Computed values

| Crystal | Symmetry | Case | Method | Result | experiment |
|---|---|---|---|---|---|
| Cs<sub>2</sub>RuO<sub>2</sub>Cl<sub>4</sub> | I4/mmm | - | GW (G₀W₀@r2SCAN) | computed bandgap 4.34 eV | - |
| rhombohedral Al<sub>4</sub>C<sub>3</sub> | - | +0.75% biaxial strain in the (11-20) plane | HSE06 | computed bandgap 2.10 eV | unstrained Al4C3 (R-3m): band gap 2.3 eV (single crystal, optical absorption) |
| Sc<sub>2</sub>Se<sub>2</sub>Te | Immm | - | PET-OMAD-S (machine-learned potential) | V/N 25.7 Å³ per atom | - |
| VTaRh<sub>6</sub> | P4/mmm | - | PBEsol | electronic density of states near the Fermi level (within about 0.2 eV) 0.519 states/eV per atom; G<sub>H</sub> 171.4 GPa; E<sub>VRH</sub> 429.6 GPa; single-crystal elastic constant C11 543.9 GPa; single-crystal elastic constant C12 122.6 GPa; single-crystal elastic constant C13 206.2 GPa | - |
| ordered Mg<sub>0.25</sub>Zn<sub>0.75</sub>Se | R3m | - | vdW-DF3-opt2 | computed bandgap 1.39 eV | - |
| Zr<sub>2</sub>Hf<sub>2</sub>CoIrSi<sub>4</sub> | C222 | on the lattice of Zr2Ta2CoIrSi4 | HSE12s | electronic density of states near the Fermi level (within about 0.2 eV) 0.392 states/eV per atom; spin polarization ratio near the Fermi energy 12.86 %; maximum spin magnetic moment on a single atom 1.946 μB | - |
| La<sub>2</sub>AsSe | R-3m | - | r2SCAN+D3(BJ)-ATM | V/N 28.8 Å³ per atom | - |
| In2S3 | R-3c | +1% biaxial strain in the (10-10) plane | r2SCAN+D4 | V/N 22.3 Å³ per atom | unstrained In2S3 (R-3c): volume 21.83 Å³/atom (diffraction) |
| Ta2WMo2 | I4mm | - | r2SCAN | electronic density of states near the Fermi level (within about 0.2 eV) 0.502 states/eV per atom; ħω_p (directional average) 6.947 eV; basal-plane Drude plasma energy ħω_p 7.283 eV; free-carrier plasma energy in the c direction 6.220 eV; direction-averaged ρλ 8.329 10⁻¹⁶ Ω m²; ρ<sub>0λ</sub> within the basal plane 7.517 10⁻¹⁶ Ω m² | - |
| La<sub>2</sub>Rh<sub>3</sub>Au | R-3m | - | mBEEF | V/N 19.0 Å³ per atom | - |
| Ga<sub>4</sub>CN<sub>2</sub>O | I-42m | - | HSE06 | V/N 11.8 Å³ per atom | - |
| Au6Bi3Te2Se | Cm | on the lattice of Au6Sb3Te2Se | r2SCAN | minimum optical phonon frequency ω<sub>min</sub> at the Γ point (imaginary modes negative) 37.01 1/cm | - |
| TiGe<sub>3</sub>O<sub>8</sub> | P2/m | - | PET-MAD-S 1.6 (machine-learned potential) | isotropic average of the lattice thermal conductivity tensor at 300 K 21.32 W m⁻¹ K⁻¹; lattice thermal conductivity (κ<sub>xx</sub> + κ<sub>yy</sub> + κ<sub>zz</sub>)/3 at 300 K with one isotope per element 21.89 W m⁻¹ K⁻¹ | - |
| Heusler FeCo2In | Fm-3m | - | SevenNet-l3i5 (machine-learned potential) | formation energy from the elements 0.02 eV/atom | - |
| CaZn<sub>3</sub>Se<sub>3</sub>Te | R3m | - | r2SCAN | V/N 27.0 Å³ per atom | - |
| Mg<sub>2</sub>Zn<sub>4</sub>SeS<sub>4</sub>Te | P3 | - | PBEsol | m<sub>e</sub>* 0.16 m_e | - |